According to SevenNet-l3i5 (machine-learned potential), YCuSnSe2S (space group Cc) has a heat of formation of -0.99 eV per atom. At the DFT-PBEsol level, intermetallic CoPtCu₁₀ (space group C2/m) shows a compression modulus of 180 GPa. According to HSEsol, intermetallic Zr₂NiAl₈ (space group P4/mmm) has a theoretical band gap of 0.00 eV. According to N12, MoSbBi (space group I4/mmm) ((001) in-plane biaxial strain of +1.5%, no out-of-plane cell relaxation) has a theoretical band gap of 0.00 eV. At the r2SCAN+rVV10 level, the hafnium zirconium phosphide Hf₂Zr₂P (space group P3̄m1) shows an electronic density of states near the Fermi level (within about 0.2 eV) of 0.832 states/eV per atom. At the Stillinger-Weber (force field) level, Zn5S4Te (space group R3m) shows a C44 of 25.10 GPa, a Poisson's ratio ν_H in the Hill approximation of 0.352, a polycrystalline longitudinal sound velocity of 5.862 km s⁻¹, a S-wave velocity of the polycrystalline material of 2.801 km s⁻¹ and a Debye temperature from elastic constants of 335.9 K. At the DFT-PBEsol level, Ir2PtNi (space group I-4m2) shows a lowest zone-center optical phonon frequency (negative if imaginary) of 142.7 1/cm. According to DFT-HSE06, the silver zinc indium telluride AgZn₃InTe₅ (space group P1) has a theoretical band gap of 1.69 eV. According to LAK, intermetallic MgTiRhAl (space group F4̄3m) (at the lattice parameters of MgTiRhGa) has a theoretical band gap of 0.88 eV. At the DFT-r2SCAN level, InBN₂ (space group P4̄m2) (biaxially strained by +0.75% in the (110) plane) shows a length of lattice vector a of 2.934 Å, a lattice constant c of 4.695 Å, a crystallographic density D_x of 6.314 g/cm3, an average nearest-neighbor distance ⟨d_NN⟩ of 1.789 Å, a smallest first-neighbour distance of indium of 2.122 Å and a longest In–neighbour distance in the first coordination sphere of 2.122 Å. At the DFT-r2SCAN level, chalcopyrite zinc silicon phosphide (space group I4̄2d) (biaxially strained by +1% in the (001) plane) shows a length of lattice vector a of 5.427 Å, a lattice constant c of 10.36 Å, a crystallographic density D_x of 3.384 g/cm3, an average nearest-neighbor distance ⟨d_NN⟩ of 2.287 Å, a smallest first-neighbour distance of zinc of 2.374 Å and a longest Zn–neighbour distance in the first coordination sphere of 2.374 Å. Experimentally, unstrained ZnSiP2 (I-42d) has a density of 3.35 g/cm³ (298 K, pycnometry). Experimentally, unstrained ZnSiP2 (chalcopyrite, I-42d) has a = 5.399, c = 10.45 Å (single crystal X-ray diffraction). At the DFT-PBEsol level, the indium bismuth antimonide In₂BiSb (space group P4mm) shows a volume of 28.4 Å^3/atom. At the HSE06+D3 level, the hafnium ruthenium iodide HfRuI₆ (space group P3̄1m) shows a length of lattice vector a of 7.363 Å, a lattice constant c of 6.458 Å, a crystallographic density D_x of 5.700 g/cm3, an average nearest-neighbor distance ⟨d_NN⟩ of 2.727 Å and a mean nearest-neighbour (NN) distance of iodine for a coordination number of 2 of 2.764 Å. According to DFT-PBEsol, wurtzite CdSe (space group P63mc) (at 2 GPa) has a volume of 27.3 Å^3/atom. As measured, CdSe (P63mc) at ambient pressure has a volume of 28.05 Å³/atom (diffraction). At the rev-vdW-DF2+SOC level, intermetallic ScNiCoIn (space group F4̄3m) (at the lattice parameters of ScIrCoIn) shows a magnetization M of 0.23 μB per atom. According to PET-MAD-S 1.6 (machine-learned potential), α-tin (biaxially strained by +1.5% in the (001) plane) has a mean κ_lat (T = 300 K) of 17.08 W m⁻¹ K⁻¹, a 300 K lattice thermal conductivity (LTC) transverse to the c axis of 17.66 W m⁻¹ K⁻¹, a κ_L along the c axis at room temperature of 15.92 W m⁻¹ K⁻¹ and a directionally averaged lattice thermal conductivity at room temperature without isotope scattering of 18.00 W m⁻¹ K⁻¹. Measurements on unstrained Sn (white, I41/amd) find a thermal conductivity of 62.8 W/(m K) (273 K). Measurements on unstrained Sn (β (white tin), I41/amd) find a thermal conductivity of 0.527 W/(cm K) (single crystal, along c, 273.2 K). Measurements on unstrained Sn (β, I41/amd) find a thermal conductivity of 74 W/(m K) (single crystal, in the basal plane, 298 K). According to DFT-HSE06, strontium zinc oxide (space group Cmcm) (at the lattice parameters of BaZnO₂) has a theoretical band gap of 3.13 eV. Measurements on SrZnO2 (Pnma) find a band gap of 3.95 eV (nanostructure, optical absorption edge). According to r2SCAN+rVV10, PbSnSSe (space group R3m) (+0.8% uniaxial strain along [1-100]) has a volume of 26.6 Å^3/atom. According to DFT-r2SCAN, intermetallic Ta₃NbCr₂ (space group P4/mmm) has a lowest zone-center optical phonon frequency (negative if imaginary) of 47.47 1/cm. According to DFT-PBEsol, In₄GaP₄Sb (space group Imm2) (under an applied pressure of 1.5 GPa) has a lowest zone-center optical phonon frequency (negative if imaginary) of 30.34 1/cm. At the rev-vdW-DF2 level, barium monosilicide (space group Imma) (at the lattice parameters of BaAl) shows an electronic density of states near the Fermi level (within about 0.2 eV) of 0.352 states/eV per atom and a mean carrier speed at the Fermi energy of 4.818 10⁵ m/s. At the DFT-r2SCAN level, TlHBr₂ (space group I4/mcm) shows a heat of formation of -0.73 eV per atom. According to DFT-PBEsol, Gd2BiO2 (space group I4/mmm) has a volume of 20.2 Å^3/atom. At the DFT-r2SCAN level, the titanium nickel silicide Ti₂NiSi₂ (space group P4/mbm) shows a volume of 13.7 Å^3/atom.